Computed values

Calculations on a neutral Ge vacancy in alpha-quartz GeO2 in P3221 (27-atom cell) with DFT (LDA) yield a net magnetic moment of the simulation cell (spin only) of 4 μ_B and a largest atomic spin magnetic moment of 0.824 μ_B. Calculations on a (110)-oriented surface of FeRuV2 in P4/mmm (8.3 Å film) with DFT-PBEsol yield a workfunction of 4.75 eV. With HSE06@PBE, we obtain for a slab cut parallel to the (0001) plane of trisilicon tetranitride (about 7 Å thick, with P for the outermost N) an E_vac − E_CBM of 3.90 eV. With DFT-PBE, we obtain for a germanium dopant on an antimony site (GeSb) in AgLi2Sb in Cmcm (1 in 8) (remark: doubtful: the moment doesn't fit the electron count, so bands are partly filled on this k-mesh) a net magnetic moment of the simulation cell (spin only) of 0.525 μ_B and a largest atomic spin magnetic moment of 0.086 μ_B. Calculations on GaB5Sb2As4 in Cm with DFT-r2SCAN yield a volume of 16.5 Å³/atom. Calculations on a nitrogen dopant on an oxygen site (N_O) (site 1 of 3) in V3TiO8 in Cmmm (1 in 16) with DFT-HSE06 yield a net magnetic moment of the simulation cell (spin only) of 5 μ_B and a largest atomic spin magnetic moment of 0.945 μ_B. With DFT (LDA), we obtain for SnGe2SiO8 in Pm a hole eff. mass (directional harmonic avg.) of 1.349 m_e. With RPBE, we obtain for Heusler Co2AlTi in Fm-3m (remark: doubtful) a net magnetic moment μ of 0.25 Bohr magnetons per atom. As measured, it has a saturation moment per atom of 0.185 μB. Calculations on Hg2Cd3S3Se2 in R3m with DFT-PBE yield a volume of 27.8 Å³/atom. With DFT-PBEsol, we obtain for a (101) film of AgO (about 8 Å thick) a workfunction of 5.53 eV. With PBE+D3, we obtain for a (11-20)-oriented surface of AlInO3 in R3c (10.3 Å film) an E_vac − E_CBM of 4.70 eV. Calculations on a chlorine dopant on a sulfur site (ClS) (next to 2 Cd and 2 Zn) in ZnCd2SeSTe in Pmm2 (1 in 4) with DFT-PBE yield a cell parameter a of 4.414 Å, a unit-cell edge length b of 4.366 Å, a lattice constant c of 18.38 Å, an average of the 4 shortest interatomic distances from the doping site of 2.896 Å and a relative variation of the volume per atom of 3.853 %.